| formula | space group | case | theory | remark | result | measured |
|---|---|---|---|---|---|---|
| Ge4SSeTe2 | - | 2D sheet | rev-vdW-DF2 | - | unit-cell parameter a 4.046 Å; b 8.564 Å; ⟨dNN⟩ 2.609 Å; geometric thickness (center to center of the outermost atoms) 8.602 Å; smallest first-neighbour distance of tellurium 2.765 Å; longest Te bond length in the first coordination shell 2.818 Å | - |
| ZrTi3NbN5 | I4mm | (001)-plane biaxial strain: -1.5% | DFT (r2SCAN) | - | V/N 10.1 Å3/atom | - |
| SrCaNi5Zn5 | Cmm2 | - | TPSS | - | density of states within about 0.4 eV of the Fermi energy 0.537 states/eV per atom | - |
| β-CuGaO2 | - | - | DFT-PBE | - | calculated E_gap 0.19 eV | band gap = 1.47 eV (powder, diffuse reflectance absorption edge) |
| Ga2PSb | R-3m | - | DFT-PBEsol | without LO-TO splitting | highest-frequency Γ mode without LO–TO splitting 191 cm⁻¹ | - |
| Bi2Cr2Fe2O9 | P2_1/c | - | PBE+U | - | max. atomic spin moment ms 4.200 Bohr magnetons | - |
| Mn3O2F4 | P4_2/mnm | - | PBE+U | - | unit-cell parameter a 4.879 Å; cell length c 9.413 Å | - |
| monoclinic In2Ge2O7 | - | [100] axis strained by +1.6%, remaining dimensions unchanged | DFT-PBE | - | directionally averaged hole effective mass (harmonic mean) 1.067 m_0; ΔE vs. the undeformed cell 1.728 meV atom⁻¹; stress along the uniaxial loading direction (positive for tension) 3.087 GPa | - |
| B2 RuAl | - | uniaxial strain ε = +2.4% along [001] | DFT-PBE | without LO-TO splitting | highest-frequency Γ mode without LO–TO splitting 307 cm⁻¹ | - |
| CrBr3 | - | sheet | SCAN | - | magnetic moment per atom 0.75 μB/atom | - |
| Sc2AlN3 | Immm | (001)-plane biaxial strain: +1.5% | DFT (r2SCAN) | - | longest N bond length in the first coordination shell 2.259 Å; strain along the (001) plane normal -0.594 % | - |
| GaP | - | - | DFT (LDA) | - | V/N 19.7 Å3/atom | volume = 20.24 Å³/atom (diffraction) |
| oP10-CrB4 | - | - | WC | - | heat of formation -0.38 eV/atom | - |
| ZrSi5N8 | Pm | (010)-plane biaxial strain: +1.5% | PET-OMAD-S (machine-learned potential) | - | ΔE vs. the undeformed cell 7.038 meV atom⁻¹; average of the two in-plane principal stresses (tension taken as positive) 6.402 GPa | - |
| NbZrCN | P4/mmm | -1.5% uniaxial strain along [100] | DFT-PBEsol | - | V/N 11.3 Å3/atom | - |
| CrTaO4 | Cmcm | - | DFT-PBE | doubtful | directionally averaged hole effective mass (harmonic mean) 2.616 m_0 | - |
| ZrNb7N8 | C2/m | (010)-plane biaxial strain: +2% | DFT (LDA) | - | density of states within about 0.4 eV of the Fermi energy 0.390 states/eV per atom | - |
| YIn2Ga9N12 | P1 | (010)-plane biaxial strain: +1.5% | DFT-PBE | - | ΔE vs. the undeformed cell 4.972 meV atom⁻¹; average of the two in-plane principal stresses (tension taken as positive) 4.047 GPa | - |
| HfSi2O6 | C2 | - | DFT-PBE | - | directionally averaged hole effective mass (harmonic mean) 3.974 m_0 | - |
| InGa2AlO6 | R3 | (0001)-plane biaxial strain: +1.5% | HSE06@PBE | - | calculated E_gap 3.75 eV | - |
| theta-TaN | - | - | DFT-PBE | - | minimum optical phonon frequency ω_min at the Γ point (imaginary modes negative) 512.1 cm⁻¹ | - |
| CoAuCu2Sn4 | P2/m | - | MACE-MPA-0 (machine-learned potential) | - | heat of formation -0.05 eV/atom | - |
| Cu2GaTlS4 | I-4 | - | MACE-MPA-0+D3(BJ) (machine-learned potential) | - | V/N 20.1 Å3/atom | - |
| Te | Pmma | - | r2SCAN+rVV10 | - | θD from elastic constants 116.2 K | Te (P3121): Debye temperature = 153 K (low temperature limit) |